According to DFT (r2SCAN), orthorhombic TaW2Co8Ni [Pmm2] has a total magnetic moment per atom of 0.24 μ_B/atom.
At the DFT-LDA level, cubic AuScPb2 [Fm-3m] shows a calculated electronic band gap of 0.00 eV.
At the DFT (PBE) level, La4Y2O9 [R3] (+1% biaxial strain in the (0001) plane, other dimensions held) shows a calculated lowest direct bandgap of 4.073 eV.
According to PET-OMAD-S+D3(BJ) (machine-learned potential), trigonal GeSi3O8 [P3] has a volume per atom of 15.8 Å3/atom.
At the DFT (PBE) level, NiAu2O4 [I41/a] shows a volumetric mass density of 10.00 g/cc, an average nearest-neighbor distance of 1.932 Å, a cell length a of 5.550 Å, a unit-cell parameter c of 11.14 Å and an average Au-site bond length (4 nearest neighbors) of 2.071 Å.
According to DFT (PBEsol), cubic KLaHfZrO6 [F-43m] has a calculated electronic band gap of 2.70 eV.
At the MS2 level, a free-standing 2D crystal of WSeTe (under an in-plane biaxial strain of +3%) shows an energy difference ΔE with respect to the unstrained lattice of 22.93 meV atom⁻¹ and an avg. in-plane σ2D (tension > 0) of 3.543 N/m.
According to DFT (PBEsol), tetragonal TiNb2N3 [P4/mmm] has a volume per atom of 10.1 Å3/atom.
At the hybrid DFT (HSE06) level, a free-standing 2D crystal of InS (indium monosulfide) (uniaxial strain εyy = +1.6%, y in-plane and ⊥ shortest lattice vector) shows a calculated electronic band gap of 2.47 eV.
At the DFT (PBEsol) level, orthorhombic HfSi (hafnium monosilicide) [Cmmm] shows a lowest zone-center optical phonon frequency (negative if imaginary) of 96.66 cm⁻¹.
At the DFT (PBE) level, orthorhombic lanthanum tantalate ((001) biaxial strain, ε = +3%) (remark: doubtful) shows a directional harmonic mean hole mass ⟨1/mh*⟩⁻¹ of 3.229 m_e.
At the DFT (PBEsol) level, rocksalt silicon carbide [Fm-3m] ((001) biaxial strain, ε = +2%) shows a N(E) within ~0.2 eV of EF of 0.153 states/eV per atom, a Fermi velocity averaged over the Fermi surface of 5.085 10⁵ m/s, an energy difference ΔE with respect to the unstrained lattice of 8.434 meV atom⁻¹ and a mean in-plane normal stress in the tension-positive convention of 8.423 GPa.
According to DFT (PBEsol), PdNi3Si4 [Pm] has a N(E) within ~0.2 eV of EF of 0.261 states/eV per atom.
According to DFT-LDA, rhombohedral WNi [R-3m] has a volume per atom of 12.9 Å3/atom.
According to DFT (r2SCAN), orthorhombic SnTiO3 [Amm2] has a directional harmonic mean hole mass ⟨1/mh*⟩⁻¹ of 0.483 m_e.
According to hybrid DFT (HSE06), monoclinic HfVN2F2 [Pm] (+2.25% shear deformation between [100] and [010]) has a maximum atom-resolved spin moment of 0.808 Bohr magnetons.
According to PBE+D3(BJ), alpha-SnO [P4/nmm] (-0.75% biaxial strain in the (001) plane) has a lowest zone-center optical phonon frequency (negative if imaginary) of 112.0 cm⁻¹.
According to WC, tetragonal VN (vanadium nitride) [P4/nmm] (remark: doubtful: it includes the strain energy of another functional's geometry) has a formation enthalpy of -1.12 eV/atom. Experimentally, VN (Fm-3m) has a formation enthalpy of -52 kcal/mol (298 K).
At the r2SCAN+rVV10 level, trigonal ZrSi3C2Ge2 [P3m1] shows a N(E) within ~0.2 eV of EF of 0.251 states/eV per atom.
At the DFT (r2SCAN) level, cubic LaCrO3 (lanthanum chromite) [Pm-3m] (remark: not the ground state) shows a maximum atom-resolved spin moment of 2.729 Bohr magnetons. As measured, LaCrO3 (perovskite, Pnma) has an ordered moment of 2.8 μB (for Cr).
At the DFT (PBE) level, monoclinic RuRhCo2 [Cm] ((010) biaxial strain, ε = +2%) (remark: doubtful) shows an energy difference ΔE with respect to the unstrained lattice of 12.00 meV atom⁻¹.
At the HSE06@PBE level, Sr2AlTaO6 [P4/mmm] shows a calculated lowest direct bandgap of 3.548 eV.
At the RPBE level, PbSb2O6-type SrSb2O6 [P-31m] (-2.4% biaxial strain in the (0001) plane) shows a volume per atom of 15.4 Å3/atom. As measured, unstrained SrSb2O6 (P-31m) has a volume of 14.35 Å³/atom (294 K, diffraction).
At the r2SCAN+rVV10 level, 2H-tungsten ditelluride shows a C33 of 43.52 GPa, a C44 of 19.34 GPa and a Hill-averaged Poisson ratio of 0.181.
According to B3PW91, InSb (indium antimonide) (remark: doubtful: the run may have ended in a false, metastable or unconverged electronic or spin state) has a calculated electronic band gap of 0.00 eV. Measurements on it find a band gap of 0.18 eV (zincblende, 298 K).
At the PBE+D3(BJ) level, a sheet of Bi3SbTe6 (+3% biaxial strain in its plane) (remark: doubtful) shows an E_vac − E_CBM of 4.03 eV.
According to r2SCAN+D3(BJ), monoclinic Ga3AlB2N6 [Cm] has a volume per atom of 12.7 Å3/atom.
According to RPBE, orthorhombic Mn2CuAl [Pmmm] has a N(E) within ~0.2 eV of EF of 0.753 states/eV per atom, a Fermi velocity averaged over the Fermi surface of 3.323 10⁵ m/s, a spin polarization around the Fermi energy of -42.95 % and a maximum atom-resolved spin moment of 2.742 Bohr magnetons.
At the DFT (PBEsol) level, GaAl2N3 [P3m1] (+0.5% biaxial strain in the (0001) plane) shows a directional harmonic mean hole mass ⟨1/mh*⟩⁻¹ of 0.727 m_e, an energy difference ΔE with respect to the unstrained lattice of 0.685 meV atom⁻¹ and a mean in-plane normal stress in the tension-positive convention of 2.195 GPa.
According to DFT (PBEsol), Ni6SbS2 [I4mm] has a formation enthalpy of -0.30 eV/atom.
At the B3LYP level, orthorhombic TiGeO4 [Cmmm] ((100) biaxial strain, ε = +2%) shows a calculated lowest direct bandgap of 2.903 eV.
According to optB86b-vdW, monoclinic Hf3CrN4 [C2/m] (same cell size and shape as Ti3CrN4) has a N(E) within ~0.2 eV of EF of 0.245 states/eV per atom, a spin polarization around the Fermi energy of -49.73 % and a maximum atom-resolved spin moment of 0.901 Bohr magnetons.